Computed values

| crystal | symmetry | case | theory | remark | result | measured |
|---|---|---|---|---|---|---|
| CrMo5Ti2N8 | P3m1, trigonal | substitutional B on the N site (B_N) (site 4 of 8), 3.12% B substitution | optPBE-vdW | - | average DOS within approximately ±0.4 eV of the Fermi level 0.520 states/eV per atom; degree of spin polarisation around EF -0.40 %; total spin magnetic moment of the cell 1.52 Bohr magnetons; maximum atom-resolved spin moment 0.199 Bohr magnetons | - |
| Zn3PtRhIrY3 | P3, trigonal | substitutional Pd on the Rh site (Pd_Rh), substitution level 1/6 | r²SCAN | - | average DOS within approximately ±0.4 eV of the Fermi level 0.530 states/eV per atom | - |
| Al4InZn3Sr2 | P-4m2, tetragonal | neutral Sr on the Al site (Sr_Al) (site 1 of 3), periodic cell with 30 atoms | HISS | - | average DOS within approximately ±0.4 eV of the Fermi level 0.291 states/eV per atom | - |
| GaPtGe | F-43m, cubic | substitutional Cu on the Pt site (Cu_Pt), substitution level 1/8 | r²SCAN+SOC | - | average DOS within approximately ±0.4 eV of the Fermi level 0.273 states/eV per atom | - |
| Fe2PtNi | I4/mmm | Al substituting for Fe, 1 in 16 | N12 | - | average DOS within approximately ±0.4 eV of the Fermi level 0.826 states/eV per atom; degree of spin polarisation around EF -32.93 %; maximum atom-resolved spin moment 2.591 Bohr magnetons | - |
| AlCr2V3 | P4/mmm, tetragonal | - | r²SCAN-L | - | average DOS within approximately ±0.4 eV of the Fermi level 0.871 states/eV per atom | - |
| RhFe3Zr2 | P63/mmc, hexagonal | neutral Zr on the Fe site (Zr_Fe), periodic cell with 36 atoms | PBEsol | doubtful | average DOS within approximately ±0.4 eV of the Fermi level 1.001 states/eV per atom; degree of spin polarisation around EF -2.92 %; total spin magnetic moment of the cell 1.332 Bohr magnetons; maximum atom-resolved spin moment 1.566 Bohr magnetons | - |
| ZnAgZr4 | P4/mmm, tetragonal | neutral Zn on the Ag site (Zn_Ag), periodic cell with 24 atoms | r²SCAN | - | average DOS within approximately ±0.4 eV of the Fermi level 0.773 states/eV per atom | - |
| Zr3Ni4Si2 | P31m | neutral Ni vacancy (12-fold site), 27-atom cell | PBEsol | - | average DOS within approximately ±0.4 eV of the Fermi level 0.782 states/eV per atom | - |
| Au7AgGa2Sb2 | I4/mmm | neutral Au vacancy (10-fold site), 24-atom cell | SCAN | - | average DOS within approximately ±0.4 eV of the Fermi level 0.362 states/eV per atom | - |
| HfNb2TiO8 | Pm | - | HSE06 | - | average DOS within approximately ±0.4 eV of the Fermi level 0.129 states/eV per atom | - |
| ZnAuCa4 | P4/mmm, tetragonal | neutral Ar in an interstitial position (Ar_i), periodic cell with 24 atoms | HSE06 | - | average DOS within approximately ±0.4 eV of the Fermi level 0.592 states/eV per atom | - |
| Co4FeCuSe8 | I-4m2, tetragonal | neutral missing Se atom (V_Se) (next to 3 Co and 1 Fe), periodic cell with 28 atoms | r²SCAN+rVV10 | not the ground state | average DOS within approximately ±0.4 eV of the Fermi level 0.372 states/eV per atom; degree of spin polarisation around EF -10.23 %; total spin magnetic moment of the cell 9.935 Bohr magnetons; maximum atom-resolved spin moment 3.422 Bohr magnetons | - |
| Ta4SiSe8 | F-43m, cubic | substitutional Bi on the Si site (Bi_Si), substitution level 1/4 | r²SCAN | - | average DOS within approximately ±0.4 eV of the Fermi level 0.521 states/eV per atom | - |
| monoclinic barium iridium trioxide | C2/m, monoclinic | substitutional Sn on the Ir site (Sn_Ir) (site 2 of 4), substitution level 1/6 | PBEsol | - | average DOS within approximately ±0.4 eV of the Fermi level 0.446 states/eV per atom; degree of spin polarisation around EF -9.91 %; total spin magnetic moment of the cell 2.181 Bohr magnetons; maximum atom-resolved spin moment 0.282 Bohr magnetons | - |
| L21 AlCo2Nb | - | - | r²SCAN | - | average DOS within approximately ±0.4 eV of the Fermi level 0.246 states/eV per atom; degree of spin polarisation around EF 89.99 %; maximum atom-resolved spin moment 1.185 Bohr magnetons | ordered moment = 0.67 μB (for Co) |
| Zr3AlC2 MAX phase | P63/mmc | In substituting for Al, 1 in 6 | HSE06 | - | average DOS within approximately ±0.4 eV of the Fermi level 0.220 states/eV per atom | - |
| ScSrP | P4/nmm, tetragonal | substitutional B on the P site (B_P), substitution level 1/8 | r²SCAN | - | average DOS within approximately ±0.4 eV of the Fermi level 0.717 states/eV per atom | - |
| Cu12Ca | C2/m, monoclinic | neutral C in an interstitial position (C_i), periodic cell with 26 atoms | PBEsol | - | average DOS within approximately ±0.4 eV of the Fermi level 0.344 states/eV per atom | - |
| ordered CaNbSn0.5Ge0.5 | Cmcm, orthorhombic | - | LDA | - | average DOS within approximately ±0.4 eV of the Fermi level 0.645 states/eV per atom | - |
| Hf5Te4 | I4/m, tetragonal | substitutional Pt on the Hf site (Pt_Hf) (12-fold site), 6.67% Pt substitution | rev-vdW-DF2 | - | average DOS within approximately ±0.4 eV of the Fermi level 0.571 states/eV per atom | - |
| Ca2RhAgN | P4/mmm | Sr substituting for Ca, 1 in 12 | r²SCAN+D3(BJ)-ATM | - | average DOS within approximately ±0.4 eV of the Fermi level 0.356 states/eV per atom | - |
| Ni5Si2 | P2/m, monoclinic | substitutional Ag on the Ni site (Ag_Ni) (11-fold site), substitution level 1/20 | r²SCAN-L | - | average DOS within approximately ±0.4 eV of the Fermi level 0.561 states/eV per atom | - |
| TcNa4O5 | I4, tetragonal | substitutional Mg on the Na site (Mg_Na), substitution level 1/12 | BLYP | doubtful: the cells may be in different spin or electronic states, so their differences needn't come from the stated change | average DOS within approximately ±0.4 eV of the Fermi level 0.465 states/eV per atom | - |